Computed values

According to HSE06 hybrid DFT, monoclinic MgCu2SiSe2Te2 (C2, monoclinic) has a calculated smallest direct gap of 1.801 eV and a hole mass (harmonic mean over directions) of 0.344 m_e.
At the HSE06+D3(BJ) level, trigonal ordered WS1.5Se0.5 (P3m1, trigonal) shows a calculated smallest direct gap of 1.859 eV.
At the RS-DDH level, CsSrI3 (Cmcm) shows a calculated smallest direct gap of 6.069 eV.
According to LAK, rhombohedral AlBN2 (R3m, rhombohedral) (at 6 gigapascals) has a calculated smallest direct gap of 4.895 eV.
At the DD-r2SCANH level, tetragonal ZnRb2O2 (I4/mmm, tetragonal) shows a calculated smallest direct gap of 5.013 eV.
According to SCAN, trigonal AlIn5P4As2 (P3m1, trigonal) has a calculated smallest direct gap of 0.786 eV.
According to HSE06 hybrid DFT, tetragonal ordered Cs0.5Li0.5I (P4/nmm, tetragonal) (uniaxially strained by +3% along [001]) has a calculated smallest direct gap of 4.937 eV.
At the HSE06 hybrid DFT level, RbNaLiAs (R3m) shows a calculated smallest direct gap of 0.486 eV.
At the HISS+SOC level, triclinic NiK4Sb2S8 (P-1, triclinic) (in the K4NiP2S8 lattice) shows a calculated smallest direct gap of 3.430 eV.
At the GLLB-SC level, GeC (R-3m) (+3% biaxial strain in the (10-10) plane, other dimensions held) shows a calculated smallest direct gap of 1.654 eV.
At the r2SCAN50 level, rhombohedral NbLaMg2O6 (R3, rhombohedral) shows a calculated smallest direct gap of 8.647 eV.
At the HSE06 hybrid DFT level, chalcopyrite magnesium silicon phosphide shows a calculated smallest direct gap of 2.008 eV. Experiment gives MgSiP2 (I-42d) a band gap of 2.03 eV (chalcopyrite).
According to DD-RSH-CAM, TlGaF4 (P4/mmm) has a calculated smallest direct gap of 7.574 eV.
At the HSE06+D3(BJ) level, SnPtS4 (P-3m1) (+1.5% uniaxial strain along [1-100]) shows a calculated smallest direct gap of 2.194 eV.
At the r2SCAN meta-GGA level, trigonal Mg2CaSb2 (P-3m1, trigonal) shows a calculated smallest direct gap of 2.001 eV.
According to B3PW91, beta-Ga2O3 (C2/m) (+1% biaxial strain in the (001) plane) has a calculated smallest direct gap of 4.274 eV. Experimentally, unstrained Ga2O3 (β, C2/m) has a smallest direct gap of 4.9 eV (ARPES).
At the HSE06 hybrid DFT level, monoclinic ordered In0.5Ga0.5As (Cm, monoclinic) (+0.75% (001) biaxial strain) shows a calculated smallest direct gap of 0.624 eV. In experiments on In0.5Ga0.5As (alloy, F-43m), the band gap is 0.72 eV (polycrystal, 300 K, direct, n = 5e16 to 2.5e18 cm-3, photoconductivity).
At the GLLB-SC level, cubic cadmium selenide (F-43m, cubic) (uniaxially strained by -3% along [111]) shows a calculated smallest direct gap of 1.267 eV. In experiments on unstrained CdSe (sphalerite, F-43m), the band gap is 1.7 eV (300 K, direct).
At the DSH level, rhombohedral Al2Mg3O6 (R3m, rhombohedral) shows a calculated smallest direct gap of 7.435 eV.
According to CAM-B3LYP, AgBiS2 (P-4m2) (on the lattice of AgInS2) has a calculated smallest direct gap of 3.278 eV.
At the MN12-SX level, orthorhombic ScNaSeTe (I212121, orthorhombic) shows a calculated smallest direct gap of 3.128 eV.
According to AM05, monoclinic ordered InP0.6As0.4 (C2, monoclinic) has a calculated smallest direct gap of 0.221 eV. In experiments on InP0.6As0.4 (alloy, F-43m), the band gap is 0.93 eV (film, 4 K, photoluminescence).
At the BLYP level, SnSSe (I41md) shows a calculated smallest direct gap of 0.727 eV.
According to SOGGA11-X, monoclinic CaSbO2Cl (P21/m, monoclinic) has a calculated smallest direct gap of 6.605 eV.
According to r2SCAN+rVV10, tetragonal Mn2Sr2OTe2F2 (I4/mmm, tetragonal) has a calculated smallest direct gap of 1.432 eV.
At the DFT-LDA level, HgZn5S4Se2 (P3m1) shows a calculated smallest direct gap of 0.661 eV.
At the vdW-DF-C09 level, orthorhombic In2Ga2BN5 (Imm2, orthorhombic) shows a calculated smallest direct gap of 0.836 eV.
At the vdW-DF2 level, SnSe2 (I-42d) (-4.5% uniaxial strain along [110]) (remark: doubtful: it relaxed to a cell whose proportions differ from the given one's by over 8%) shows a calculated smallest direct gap of 0.487 eV. Experimentally, unstrained SnSe2 (P-3m1) has a smallest direct gap of 1.62 eV (optical measurement).
According to B3PW91, hexagonal rubidium iodide (P63/mmc, hexagonal) has a calculated smallest direct gap of 5.193 eV. When RbI (Fm-3m) is measured, the band gap is 6.37 eV.
At the DFT-LDA level, rhombohedral Al5In2P3As4 (R3m, rhombohedral) shows a calculated smallest direct gap of 1.435 eV.
At the HSE06 hybrid DFT level, hexagonal ordered W0.75Mo0.25Se2 (P-6m2, hexagonal) shows a calculated smallest direct gap of 1.646 eV.
At the HSE06 hybrid DFT level, trigonal Al5GaPAs5 (P3m1, trigonal) shows a calculated smallest direct gap of 2.090 eV.